Computed values

We ran HSE06 on Li4TeO5 (P-1, #2) and found that its calculated E_gap is 4.9 eV. When HfTi4Bi4 (I4/m) is calculated with r²SCAN, from the optical spectrum, the plasma frequency of the conduction electrons is 2.35 eV. When Zr5Si3N (P63/mcm) is calculated with r2SCAN, the current spin polarisation (positive for majority spin) is 0.00 %, the lowest Drude plasma frequency in any crystal direction is 2.24 eV, the ωp (maximum over directions) is 3.27 eV, the bulk resistivity times mean free path, ρ0λ is 27.4 10⁻¹⁶ Ω m², the (ρλ)_min (best transport axis) is 19.0 10⁻¹⁶ Ω m² and the ρλ figure of merit along the least favorable axis is 35.2 10⁻¹⁶ Ω m². When KCuZrSe3 (Cmcm) is calculated with TASK, the calculated E_gap is 0.9 eV. As measured, it has a band gap of 0.9 eV (powder, diffuse reflectance). We ran PBEsol on a (105) slab of SrPd2As2 (I4/mmm, #139) and found that its surface energy is 0.8 J/m2. We ran r2SCAN on Ta2Ru (I4/mmm) and found that its formation energy per atom is -0.3 eV atom⁻¹. We ran r2SCAN on Fe7Ni3 (C2/m, #12) and found that its modulus of rigidity (G) is 69 GPa and its Young's modulus E is 183 GPa. When Ti4NbC4 (I4/m, #87) is calculated with isotropic Eliashberg theory in r²SCAN, the Tc (isotropic Migdal–Eliashberg) is 1.7 K. When CaAu2Al (Pnma, #62) is calculated with r2SCAN, the Fermi velocity (RMS average) is 6.32 10⁵ m/s, the ωp,a is 2.91 eV, the intraband plasma frequency for b-axis polarisation is 4.87 eV and the plasma energy along the c direction is 3.60 eV. When Bi2SbSe4 (C2/m, #12) is calculated with r²SCAN+rVV10, the net magnetization is 0.0 Bohr magnetons per atom. We ran r2SCAN on Pd4In3 (R-3, #148) and found that its net magnetization is 0.0 Bohr magnetons per atom. We ran r²SCAN+rVV10 on B2S2O9 (C2) and found that its net magnetization is 0.0 Bohr magnetons per atom. When Ti5Al2Sn (I4/mmm, #139) is calculated with r2SCAN, the highest magnetic moment on any atom is 0.43 Bohr magnetons, the Js is 0.00 T, the modulus of the electron spin polarization P(EF) is 0.00 % and the energy change from FM to the most stable non-FM ordering is -4 meV per magnetic atom. We ran r2SCAN on Fe8Co2Si (C2/m, #12) and found that its net magnetization is 2.2 Bohr magnetons per atom. We ran r²SCAN+rVV10 on a (100) slab of chalcopyrite ZnSnAs2 and found that its surface energy is 0.8 J/m2. We ran r2SCAN on La5B2O2N4 (C2/m, #12) and found that its bulk modulus B is 136 GPa. We ran r2SCAN on HfSi2 (P6_222, #180) and found that its clean-limit coherence length (r2SCAN) is 856 nm, its clean-limit London penetration depth (r2SCAN) is 44 nm, its λ⟨ω²⟩ (r2SCAN) is 324 meV² and its electron-phonon-coupling-weighted log-average phonon energy is 23.5 meV. When the (21-30) surface of Hf9Re4As (P63/mmc) is calculated with r2SCAN, the work function φ is 3.4 eV. We ran HISS on In2CS (I-42d, #122) and found that its HISS-predicted energy gap is 1.92 eV and its calculated Eg^dir − Eg (HISS) is 0.00 eV. We ran r²SCAN+rVV10 on Mg2TeS (R3m, #160) and found that its lattice thermal conductivity along the a axis at 300 K from the Boltzmann transport equation with r2SCAN is 12.80 W/(m K), its κL along b at 300 K (r2SCAN, phonon BTE) is 12.80 W/(m K), its lattice thermal conductivity along the c axis at 300 K (BTE, r2SCAN) is 8.47 W/(m K), its Λ50 at 300 K (phonon BTE, r2SCAN) is 53.1 nm, its mean κ_lat at 300 K with no phonon–isotope scattering (r2SCAN phonon BTE) is 11.98 W/(m K) and its r2SCAN BTE 4ph share of heat-carrying phonon scattering at T = 300 K is 14.6 %. When Cu2MgSnSe4 (I-42m, #121) is calculated with r2SCAN, the density ρ is 5.07 g/cm³, the formation energy ΔEcp relative to the most competing phases is 20 meV atom⁻¹ and the E_coh is 3.47 eV atom⁻¹. As measured, Cu2MgSnSe4 (I-42m) has a density of 5.188 g/cm³ (tetragonal, directly measured density). We ran r²SCAN, quasi-harmonic to first order on HfZr2C2 (C2/m, #12) and found that its r²SCAN orientation-averaged coefficient of linear thermal expansion at 300 K is 5.2 10⁻⁶/K, its mean αL (r²SCAN, 300–1000 K) is 6.13 10⁻⁶/K, its average Grüneisen parameter at 300 K (r2SCAN) is 1.20 and its (∂P/∂T)_V at 300 K (r2SCAN) is 2.59 MPa/K. We ran r2SCAN on ScTe2 (C2/m, #12) and found that its net magnetization is 0.0 Bohr magnetons per atom. We ran Boltzmann equation in r²SCAN+rVV10 on Mg2CdZnS4 (I-42m, #121) and found that its lattice thermal conductivity anisotropy ratio κ_max/κ_min at 300 K (BTE, r2SCAN) is 1.34, its minimum principal component of κph(300 K) from the BTE at the r²SCAN level is 7.90 W/(m K), its r2SCAN+vdW average phonon linewidth-to-frequency ratio at 300 K is 1.2 % and its direction-averaged lattice contribution to the thermal conductivity at 300 K from Boltzmann transport theory at the r2SCAN level is 9.70 W/(m K). When a (101) slab of Gd2InSbO7 (Imma, #74) is calculated with r2SCAN, the surface energy is 1.4 J/m2. When ScMoSi (Pnma) is calculated with r2SCAN, the λ × mean-squared phonon energy from r2SCAN (SOC correction included, if any) is 189 meV² and the logarithmic average phonon frequency ω_log in r2SCAN, including any spin-orbit correction is 25.6 meV. When zircon-type CaCrO4 is calculated with HSE06+D3, the net magnetization is 0.0 Bohr magnetons per atom. When ZrNb2C2 (Immm, #71) is calculated with r2SCAN, the 300 K resistivity of 8-nm-wide square nanowires from r2SCAN, corrected for spin-orbit interaction where applicable is 21.1 micro-ohm cm, the τ_Drude (300 K, r2SCAN, SOC-corrected where applicable) is 16.5 fs, the phonon contribution to the electrical resistivity at 77 K (Ziman formula) is 1.69 micro-ohm cm, the plasma energy ħω_p calculated with r2SCAN, including any SOC shift is 4.10 eV, the phonon-limited TCR at 300 K (r2SCAN, including any SOC correction) is 0.443 % per K and the maximum-to-minimum directional resistivity ratio from r2SCAN with any spin-orbit coupling correction is 3.60. When the (131) surface of CaCuCd2 (Cmcm) is calculated with r2SCAN, the work function φ is 3.5 eV. When CrCo6Ga5 (Cmmm, #65) is calculated with r2SCAN, the highest magnetic moment on any atom is 2.28 Bohr magnetons, the Js is 0.00 T, the modulus of the electron spin polarization P(EF) is 0.00 % and the energy change from FM to the most stable non-FM ordering is -9 meV per magnetic atom. We ran r2SCAN on LaCCl (C2/m) and found that its formation energy per atom is -1.5 eV atom⁻¹. We ran Boltzmann equation in r²SCAN on Mg3SeS2 (Cc) and found that its lattice thermal conductivity anisotropy ratio κ_max/κ_min at 300 K (BTE, r2SCAN) is 1.22, its minimum principal component of κph(300 K) from the BTE at the r²SCAN level is 12.07 W/(m K), its average relative linewidth ⟨Γ/ω⟩ at 300 K from the r2SCAN phonon Boltzmann equation is 0.70 % and its average lattice thermal conductivity at 300 K (r2SCAN) is 13.4 W/(m K).